Computed values

crystal & space group & case & method & remark & result & expt. \\
\hline
Sc2HfSe4 & Cmmm & - & Meep, on r2SCAN & - & wire-grid extinction ratio (ER) at λ = 248 nm 40.9 dB; pass-axis transmittance of the wire grid at 248 nm 42 % & - \\
Ruddlesden-Popper Ba₃Zr₂S₇ & I4/mmm, No. 139 & - & r²SCAN & - & magnetic moment per atom 0.00 Bohr magnetons per atom & - \\
chalcopyrite AgGaSe2 & I-42d & - & r2SCAN+rVV10 & - & magnetic moment per atom 0.00 Bohr magnetons per atom & - \\
YVO₃ & Pnma, No. 62 & - & harmonic phonons in HSE06 (with PBEsol+U's Born charges) & - & HSE06-calculated single-axis √⟨u²⟩ of V at T = 298 K 0.056 Å; mean vibration frequency ⟨ω⟩ of vanadium atoms at the HSE06 level 314 cm^-1 & - \\
MgBe2Te3 & Cmc21 & - & HSE06 & - & computed minimum direct band gap 3.37 eV; computed fundamental gap including spin–orbit effects 2.87 eV & - \\
GaCl2 & Pnna & - & r2SCANh & - & cell volume per atom 27.9 Å³/atom & volume = 27.92 Å³/atom (diffraction) \\
ThCr₂Si₂C & P4/mmm, No. 123 & (102)-oriented surface & PBEsol & - & surface energy σ 2.19 J/m2 & - \\
CsCl-type ScZn & - & - & r2SCAN, for the best-conducting or the mean polarisation & above a zero of ε1 at 0.98 eV that is too damped to count & lowest plasmon excitation energy (polarization-averaged or polarized along the best-conducting direction) 13.42 eV & - \\
La₅IrS₄ & I4/mmm, No. 139 & - & r²SCAN & - & heat of formation -2.09 eV/atom & - \\
Bi₂Ge₃Te₆ & R3m, No. 160 & - & r2SCAN+rVV10, from the Fermi surface & - & average plasma frequency ωp 0.82 eV & - \\
MgSn & P4/mmm & (111) surface & r²SCAN & - & work function Φ 3.66 eV & - \\
Hf₄PdCu & Cmmm, No. 65 & (001)-oriented surface & PBEsol & - & surface energy σ 2.07 J/m2 & - \\
kesterite Ag₂ZnGeS₄ & - & - & r2SCAN+rVV10 & - & magnetic moment per atom 0.00 Bohr magnetons per atom & - \\
HfSBr & R3m & wavelength: 633, thickness: 10 & r²SCAN & - & difference in %R between polarizations (λ = 633 nm) 2 points & - \\
Sc6GeSe5 & C2/m & (131) surface & r²SCAN & - & work function Φ 3.09 eV & - \\
K2W2O7 & P21/c & - & HSE06, on the structure from r2SCAN & - & ion-clamped dielectric constant from the HSE06 hybrid functional 3.60 & - \\
InSbTe₃ & R3m, No. 160 & start: HSE06, carriers: holes & G0W0 from HSE06, with spin-orbit coupling where it matters, at 300 K & - & G0W0 hole density-of-states effective mass 0.57 mₑ & - \\
Al₄SbAs₃ & P-43m, No. 215 & - & HSE06 with spin-orbit coupling & - & computed bandgap 1.21 eV & - \\
LiSiBO4 & I-4 & - & r2SCAN+rVV10 & - & lowest optical phonon frequency at Γ 275 cm^-1; highest zone-centre vibrational frequency including the LO shift 1186 cm^-1 & - \\
Fe₃Ni₈ & C2/m, No. 12 & - & r²SCAN & - & magnetic moment per atom 1.32 Bohr magnetons per atom & - \\
Y₄Pt₃Si & Pmm2, No. 25 & - & r²SCAN & - & cell volume per atom 22.3 Å³/atom & - \\
Fe₅Ir₃ & R-3m, No. 166 & (10-14)-oriented surface & r2SCAN+rVV10 & - & surface energy σ 2.72 J/m2 & - \\
KZnSb & P6₃/mmc, No. 194 & - & r²SCAN & - & cell volume per atom 31.2 Å³/atom & volume = 31.24 Å³/atom (diffraction) \\
CaYAl₄ & F-43m, No. 216 & - & r²SCAN & - & cell volume per atom 20.5 Å³/atom & - \\